Calculated properties

Q: What does HSE06@PBE give for Ga<sub>3</sub>P<sub>2</sub>As (No. 156) (at 2 GPa)?
A: The theoretical E<sub>g</sub> (direct) is 2.237 eV.

Q: What does HSE06@PBE give for a sheet of Bi2Se2Te (+2% biaxial strain in its plane)?
A: The theoretical E<sub>g</sub> (direct) is 1.732 eV.

Q: What does GFN1-xTB (tight binding) give for SnSi4C5 (P3m1)?
A: The theoretical E<sub>g</sub> (direct) is 2.495 eV.

Task: estimate the DFT-PBEsol result for ordered Sn<sub>0.25</sub>Ge<sub>0.25</sub>Si<sub>0.5</sub>O<sub>2</sub> (No. 6) (biaxial ε<sub>∥</sub> = -2%, (001) plane).
Answer: theoretical E<sub>g</sub> (direct) 2.569 eV

Q: What does GW (G₀W₀@PBE) give for YInSc<sub>2</sub>Al<sub>2</sub>N<sub>6</sub> (No. 5) (+1.6% uniaxial strain parallel to [010])?
A: The theoretical E<sub>g</sub> (direct) is 3.128 eV.

Task: estimate the MS2 result for clinocervantite (SbO<sub>2</sub>).
Answer: theoretical E<sub>g</sub> (direct) 2.578 eV
Experiment gives SbO2 (Pna21) a band gap of 3.26 eV (powder, UV-vis absorption at room temperature).

Task: estimate the DFT-PBE result for ordered Ge<sub>0.125</sub>Si<sub>0.875</sub> (No. 38) (at 6 GPa).
Answer: theoretical E<sub>g</sub> (direct) 0.528 eV

Task: estimate the GW (G₀W₀@PBEsol) result for BaTiO3 (Amm2) (-1.5% uniaxial strain along [001]).
Answer: theoretical E<sub>g</sub> (direct) 3.927 eV
Experiment gives unstrained BaTiO3 (P4mm) a smallest direct gap of 3.05 eV (298 K, optical absorption).

Task: estimate the LAK result for a sheet of GeSe (+1.6% uniaxial strain in its plane, at right angles to a shortest lattice vector, other dimensions held).
Answer: theoretical E<sub>g</sub> (direct) 2.788 eV

Task: estimate the DFT-r2SCAN result for ordered Hf<sub>0.5</sub>Zr<sub>0.5</sub>O<sub>2</sub> (No. 115) (-2% uniaxial strain parallel to [100]).
Answer: theoretical E<sub>g</sub> (direct) 4.818 eV

Q: What does GLLB-SC give for Ca2SrTi3O9 (Amm2) (-4.5% uniaxial strain along [100])?
A: The theoretical E<sub>g</sub> (direct) is 4.923 eV.

Q: What does GW (G₀W₀@PBE) give for ordered Al<sub>0.5</sub>In<sub>0.5</sub>N (No. 156)?
A: The theoretical E<sub>g</sub> (direct) is 1.863 eV.
Experiment gives Al0.5In0.5N (alloy, wurtzite, P63mc) an optical gap of 2.56 eV (film, sputtered on sapphire, degenerate n-type 10^20-10^21 cm-3, Burstein-Moss shifted).

Q: What does DFT-PBEsol give for cubic ZrO<sub>2</sub> (No. 225)?
A: The theoretical E<sub>g</sub> (direct) is 3.772 eV.
Measurements on ZrO2 (monoclinic, P21/c) find a smallest direct gap of 5.3 eV (electron energy loss spectroscopy).

Task: estimate the RPBE result for wurtzite MgTe (No. 186) (biaxial ε<sub>∥</sub> = +1.5%, (10-10) plane).
Answer: theoretical E<sub>g</sub> (direct) 2.291 eV
Experiment gives unstrained MgTe (β, wurtzite, P63mc) a band gap of 3.49 eV (direct).

Q: What does PBE0 give for GeSiN<sub>2</sub>O (No. 8)?
A: The theoretical E<sub>g</sub> (direct) is 6.319 eV.

Task: estimate the PBEsol+D3 result for ordered In<sub>0.5</sub>Ga<sub>0.5</sub>S (No. 187).
Answer: theoretical E<sub>g</sub> (direct) 1.026 eV